DFT results

* Fe2Co4InPb (R-3m): LDA net magnetization 1.39 μ_B/atom
* vanadium platinum selenide VPt2Se6 (P-3m1): PBE+D3(BJ) atomic volume 20.0 Å³ per atom
* ordered Sc0.25Ga0.25Al0.5N (Cm), (010)-plane biaxial strain: +0.8%: PBE distance from gallium to the furthest atom in its first coordination sphere 2.049 Å, perpendicular strain ε⊥ along the (010) normal -0.533 %
* ordered Zr0.25Ti0.75O2 (P2/m), (010) biaxial strain, ε∥ = -3%, ε⊥ = 0: PBEsol static dielectric constant ε0 178.9
* barium cobalt copper germanide BaCo4Cu5Ge4 (I4/mcm): PBE maximum local spin moment 1.470 μ_B
* ordered Ge0.2Si0.8C (P3m1): LDA conduction-band effective mass 0.38 m₀
* lanthanum lutetium aluminum oxide LaLuAl2O6 (R32), P = 8 GPa: SevenNet-0 (machine-learned potential) atomic volume 10.2 Å³ per atom
* wurtzite GaN (P63mc): revPBE+D3(BJ) elastic Debye temperature θD 608.2 K [measured: Debye temperature = 600 K (wurtzite)]
* gold thallium manganese oxide AuTlMn3O8 (Cm): PBEsol average DOS within approximately ±0.4 eV of the Fermi level 0.245 states/eV per atom, spin polarization ratio near the Fermi energy -0.92 %, maximum local spin moment 2.676 μ_B
* CdSSe4 (Pmn21), +1.6% uniaxial deformation along [100], cell otherwise fixed: LDA conduction-band effective mass 0.38 m₀
* tantalum tungsten silicide TaW2Si6 (C2/m): PET-OMat-S (machine-learned potential) atomic volume 14.0 Å³ per atom
* titanium platinum nickel silicide Ti2PtNiSi4 (Pm), (010)-plane biaxial strain: +0.5%: PBE distance from silicon to the furthest atom in its first coordination sphere 2.934 Å, perpendicular strain ε⊥ along the (010) normal -0.850 %
* C2Ge2PbSi3 (Cmm2), -1% axial strain in the [001] direction: r2SCAN unit-cell edge length a 6.364 Å, b lattice parameter 7.929 Å, cell length c 5.318 Å, volumetric mass density 5.702 g/cm3, average nearest-neighbour interatomic distance 2.105 Å, distance from lead to the closest atom in its first coordination shell 2.499 Å
* GaInO3 II: MACE-MPA-0 (machine-learned potential) arithmetic mean of the Voigt and Reuss shear moduli 70.37 GPa, Young's modulus (Voigt–Reuss–Hill average) 184.2 GPa, elastic constant C11 246.1 GPa, elastic constant C12 134.4 GPa, elastic constant C13 110.6 GPa, elastic constant C33 242.7 GPa
* tantalum tungsten selenide TaWSe4, freestanding sheet, +2% in-plane uniaxial strain perpendicular to the shortest lattice vector: PBE average DOS within approximately ±0.2 eV of the Fermi level 0.525 states/eV per atom, strain energy 3.616 meV atom⁻¹, σ2D (uniaxial, tensile positive) 1.795 N/m
* corundum vanadium sesquioxide, (0001)-plane biaxial strain: +1.5%: PBE calculated band gap 0.00 eV [measured: unstrained V2O3 (C2/c): band gap = 0.6 eV (at an unstated temperature)]